- In3Ga3Se5Te (space group Cm): r2SCAN+rVV10 atomic volume 28.0 Å^3/atom
- Pb₄SnInLa₄ (space group P4/m, tetragonal): r2SCAN atomic volume 32.1 Å^3/atom
- NiCo₇ (space group Pmm2, orthorhombic), +1.5% biaxial strain in the (001) plane: r2SCAN maximum distance from Ni to its first-shell neighbors 2.511 angstrom, out-of-plane strain ε⊥ for the (001) orientation -1.493 %
- Hg₅CdTe₆ (space group C2, monoclinic): HSE06@PBE theoretical bandgap 1.00 eV
- Ruddlesden-Popper strontium orthotitanate (space group I4/mmm, tetragonal): PW91 atomic volume 13.9 Å^3/atom [experiment: volume = 13.58 Å³/atom (diffraction)]
- ordered ZnS₀.₄Se₀.₆ (space group I4̄m2, tetragonal), +1.5% biaxial strain in the (100) plane, other dimensions held: HSE06 theoretical bandgap 2.37 eV [experiment: ZnS0.4Se0.6 (alloy, F-43m): band gap = 2.83 eV (film, optical transmittance)]
- magnesium niobate (space group Cmmm, orthorhombic): PBE (remark: doubtful) electron effective mass 1.04 m0
- GaN (space group Fm-3m), on the lattice of ScN: PBE (remark: doubtful) electronic DOS in a window of about ±0.2 eV centered on the Fermi energy 0.130 states/eV per atom
- Sc₂ZnGeO₆ (space group P6̄m2, hexagonal): MACE-MPA-0 (machine-learned potential) K0 134 GPa
- ordered Hf₀.₇₅Zr₀.₂₅O₂ (space group Cmmm, orthorhombic): optB88-vdW electron effective mass 1.00 m0
- ordered Al₀.₅Ga₀.₅As (space group P3̄m1, trigonal): r2SCAN theoretical bandgap 0.00 eV
- thallous oxide, two-dimensional structure, +3% biaxial strain in its plane: HSE06@PBE valence band maximum below the vacuum level 5.29 eV